With PBE, we obtain for L12 Au3Ni (Pm-3m) (at 8 GPa) (remark: without LO-TO splitting) a top zone-centre optical mode of 183 cm-1.

Calculations on CdSiO₃ (R3̄c) with rSCAN yield a theoretical min. direct gap of 3.284 eV. Experiment gives CdSiO3 (P21/c) a band gap of 5.1 eV (powder, 10 K, synchrotron UV-VUV luminescence excitation edge).

With r2SCAN+rVV10, we obtain for SnGe₄S₂Se₃ (R3m) (remark: doubtful) a m_h* (harmonic average over directions) of 0.177 mₑ.

With PBEsol, we obtain for Ba₂ZrSnS₆ (P4/mmm) a D(E) averaged from about 0.2 eV below to about 0.2 eV above E_F of 0.235 states/eV per atom.

Calculations on HfZrN2 (P-3m1) (+1.5% uniaxial strain along [11-20]) with LDA yield a cell volume per atom of 11.5 Å³/atom.

Calculations on H4ScNF4 (I4/mcm) with LDA yield a cell volume per atom of 9.3 Å³/atom. As measured, H4ScNF4 (Pnma) has a volume of 10.73 Å³/atom (93 K, diffraction).

With PBE+D3(BJ), we obtain for Ca₆N₂PSb (P4/mmm) (on the lattice of Ca6N2PAs) a theoretical band gap of 0.45 eV.

Calculations on AgCu₂Ga (P4/mmm) (+2% biaxial strain in the (001) plane) with LDA yield a theoretical band gap of 0.00 eV.